| Compound | Symmetry | System | Functional | Remark | Result | measured |
|---|---|---|---|---|---|---|
| Mg2GaBiO6 | R3 | -4.5% biaxial strain in the (10-10) plane | r2SCAN meta-GGA | - | cell length c 13.32 Å; volumetric mass density 6.792 g cm⁻³; average nearest-neighbour interatomic distance 1.955 Å; minimum first-shell coordination distance d$_{min}$ of Mg 1.950 Å; largest Mg–ligand distance in the first coordination shell 2.172 Å; perpendicular strain ε$_⊥$ along the (10$\bar{1}$0) normal 3.772 % | - |
| tetragonal Li$_3$UO$_4$ | I4/mmm | uniaxially strained by +3% along [100] | DFT (PBEsol) | - | cell length c 8.315 Å; volumetric mass density 6.385 g cm⁻³; average nearest-neighbour interatomic distance 2.048 Å; minimum first-shell coordination distance d$_{min}$ of O 1.992 Å; largest O–ligand distance in the first coordination shell 2.288 Å; mean transverse normal strain -0.693 % | - |
| tetragonal RbF$_2$ | I4/mmm | uniaxially strained by +3% along [100] | r2SCAN meta-GGA | - | cell length c 7.375 Å; volumetric mass density 3.616 g cm⁻³; average nearest-neighbour interatomic distance 2.212 Å; minimum first-shell coordination distance d$_{min}$ of Rb 2.704 Å; largest Rb–ligand distance in the first coordination shell 2.943 Å; mean transverse normal strain -0.911 % | - |
| wurtzite BeO | P63mc | +1% biaxial strain in the (10-10) plane | r2SCAN meta-GGA | - | cell length c 4.414 Å; volumetric mass density 2.986 g cm⁻³; average nearest-neighbour interatomic distance 1.644 Å; minimum first-shell coordination distance d$_{min}$ of Be 1.644 Å; largest Be–ligand distance in the first coordination shell 1.665 Å; perpendicular strain ε$_⊥$ along the (10$\bar{1}$0) normal -0.448 % | unstrained BeO (P63mc): density = 3 g/cm³ (fiber); unstrained BeO (wurtzite, P63mc): a = 2.698, c = 4.376 Å |
| geikielite (MgTiO$_3$) | R$\bar{3}$ | +1% (11$\bar{2}$0) biaxial strain | r2SCAN meta-GGA | - | cell length c 14.02 Å; volumetric mass density 3.850 g cm⁻³; average nearest-neighbour interatomic distance 1.902 Å; minimum first-shell coordination distance d$_{min}$ of O 1.860 Å; largest O–ligand distance in the first coordination shell 2.177 Å; perpendicular strain ε$_⊥$ along the (11$\bar{2}$0) normal -0.683 % | unstrained MgTiO3 (geikielite, ilmenite type, R-3): a = 5.054, c = 13.898 Å (299 K, X-ray diffraction), density = 3.896 g/cm³ (299 K, X-ray diffraction) |
| tetragonal Sc$_4$Co | I4/m | +1% (100) biaxial strain | r2SCAN meta-GGA | - | cell length c 3.255 Å; volumetric mass density 3.776 g cm⁻³; average nearest-neighbour interatomic distance 2.695 Å; minimum first-shell coordination distance d$_{min}$ of Co 2.675 Å; largest Co–ligand distance in the first coordination shell 2.725 Å; perpendicular strain ε$_⊥$ along the (100) normal -1.482 % | - |
| monoclinic Rb$_2$Pb$_2$S$_3$ | C2/m | - | r2SCAN meta-GGA | doubtful: two programs disagree under PBEsol | cell length c 7.734 Å | - |
| FrLi3S2 | P-3m1 | +2% biaxial strain in the (10-10) plane | r2SCAN meta-GGA | - | cell length c 6.705 Å; volumetric mass density 2.476 g cm⁻³; average nearest-neighbour interatomic distance 2.506 Å; minimum first-shell coordination distance d$_{min}$ of S 2.230 Å; largest S–ligand distance in the first coordination shell 2.232 Å | - |
| Ni2AuCd | P4/mmm | +0.5% uniaxial strain along [100] | r2SCAN meta-GGA | - | cell length c 3.421 Å; volumetric mass density 12.46 g cm⁻³; average nearest-neighbour interatomic distance 2.659 Å; minimum first-shell coordination distance d$_{min}$ of Ni 2.659 Å; largest Ni–ligand distance in the first coordination shell 2.884 Å; mean transverse normal strain -0.222 % | - |
| tetragonal SrCuTeF | P4/nmm | uniaxially strained by -2.4% along [100] | r2SCAN meta-GGA | - | cell length c 9.347 Å; volumetric mass density 6.030 g cm⁻³; average nearest-neighbour interatomic distance 2.564 Å; minimum first-shell coordination distance d$_{min}$ of Cu 2.644 Å; largest Cu–ligand distance in the first coordination shell 2.963 Å; mean transverse normal strain 0.772 % | unstrained SrCuTeF (P4/nmm): a = 4.247, c = 9.2 Å (diffraction cell quoted from ICSD entry 183708) |
| MgNb2O2F8 | C2/m | - | r2SCAN+D3(BJ) | doubtful: two programs disagree under rVV10 | cell length c 7.744 Å | - |
| D022 TaAl$_3$ | - | -1% (100) biaxial strain | r2SCAN meta-GGA | - | cell length c 8.420 Å; volumetric mass density 7.051 g cm⁻³; average nearest-neighbour interatomic distance 2.707 Å; minimum first-shell coordination distance d$_{min}$ of Al 2.707 Å; largest Al–ligand distance in the first coordination shell 2.856 Å; perpendicular strain ε$_⊥$ along the (100) normal 0.589 % | unstrained TaAl3 (DO22, I4/mmm): a = 3.84, c = 8.56 Å; unstrained TaAl3 (I4/mmm): density = 7.02 g/cm³ (298 K) |
| CdCN2 | I-42d | +1.5% biaxial strain in the (100) plane | HSE06 hybrid DFT | - | cell length c 5.690 Å; volumetric mass density 3.703 g cm⁻³; average nearest-neighbour interatomic distance 1.469 Å; minimum first-shell coordination distance d$_{min}$ of N 1.222 Å; largest N–ligand distance in the first coordination shell 1.222 Å; perpendicular strain ε$_⊥$ along the (100) normal -2.866 % | - |
| orthorhombic LaLuCo$_2$Si$_2$ | Imma | - | r2SCAN meta-GGA | doubtful: two programs disagree under PBEsol | cell length c 14.99 Å | - |
| CsAgPtF6 | P312 | - | r2SCAN meta-GGA | doubtful: two programs disagree under PBEsol | cell length c 6.067 Å | - |
| tetragonal RbLiGa$_2$S$_4$ | I$\bar{4}$ | +1% (100) biaxial strain | HSE06 hybrid DFT | - | cell length c 9.217 Å; volumetric mass density 3.073 g cm⁻³; average nearest-neighbour interatomic distance 2.442 Å; minimum first-shell coordination distance d$_{min}$ of Ga 2.281 Å; largest Ga–ligand distance in the first coordination shell 2.329 Å; perpendicular strain ε$_⊥$ along the (100) normal -0.783 % | - |
| LiCN | Pnma | - | HSE06 hybrid DFT | doubtful: two programs disagree under PBEsol | cell length c 6.776 Å | a = 8.73, b = 3.73, c = 6.52 Å (diffraction, on the paper's own axes) |
| monoclinic Li$_2$TeSeO$_6$F$_2$ | Cm | - | r2SCAN+D3(BJ) | doubtful: two programs disagree under rVV10 | cell length c 4.621 Å | - |
| monoclinic SiSSe | C2/m | external pressure of 4 GPa | HSE06+D3 | doubtful: two programs disagree under rVV10 | cell length c 5.265 Å | - |
| tetragonal Au$_2$HgGeTe$_4$ | I$\bar{4}$2m | uniaxially strained by +1% along [100] | r2SCAN meta-GGA | - | cell length c 12.33 Å; volumetric mass density 7.703 g cm⁻³; average nearest-neighbour interatomic distance 2.701 Å; minimum first-shell coordination distance d$_{min}$ of Te 2.657 Å; largest Te–ligand distance in the first coordination shell 2.885 Å; mean transverse normal strain -0.420 % | - |
| CsKPH | P3m1 | - | HSE06 hybrid DFT | doubtful: two programs disagree under PBEsol | cell length c 4.980 Å | - |
| LiRuSb2O6 | R3 | - | DFT (PBEsol) | doubtful | cell length c 14.51 Å | - |
| ScGa2AlN4 | P-42m | -0.8% biaxial strain in the (100) plane | r2SCAN meta-GGA | - | cell length c 4.489 Å; volumetric mass density 4.689 g cm⁻³; average nearest-neighbour interatomic distance 1.939 Å; minimum first-shell coordination distance d$_{min}$ of Al 1.902 Å; largest Al–ligand distance in the first coordination shell 1.902 Å; perpendicular strain ε$_⊥$ along the (100) normal 0.950 % | - |
| KRbSiF2Cl4 | Cm | - | r2SCAN meta-GGA | doubtful: two programs disagree under PBEsol | cell length c 6.895 Å | - |